With PW91, we obtain for VRu2Hf2N5 (I4/mmm) a spin polarisation of the electronic states near the Fermi level of 35.66 % and a maximum atom-resolved spin moment of 0.927 Bohr magnetons.
Calculations on VSr2LuO6 (P4/mmm) with LDA+U yield a DOS near EF (about ±0.2 eV) of 0.167 states/eV per atom.
Calculations on VNbC (P3m1) with DFT (PBEsol) yield a DOS near EF (about ±0.2 eV) of 0.593 states/eV per atom.
With DFT (PBE), we obtain for WZ aluminium arsenide (on the lattice of GaAs) (remark: without LO-TO splitting) a highest phonon wavenumber at q = 0 (without LO–TO splitting) of 346 cm^-1. As measured, unstrained AlAs (zinc blende, F-43m) has a highest zone-centre phonon of 363 cm⁻¹ (Raman).
Calculations on ZnMgGe2O4 (Cm) with DFT (PBEsol) yield an average volume per atom of 12.8 A^3/atom.
Calculations on In2CuAu (P-3m1) with PET-OMat-S (machine-learned potential) yield a formation energy of -0.12 eV/atom.
Calculations on Hg2Sn (Fm-3m) with r²SCAN+rVV10 yield a formation energy of 0.12 eV/atom.
Calculations on SnCdPSb (R3m) with r²SCAN+D3(BJ) (remark: doubtful: it includes the strain energy of another functional's geometry) yield a formation energy of -0.08 eV/atom.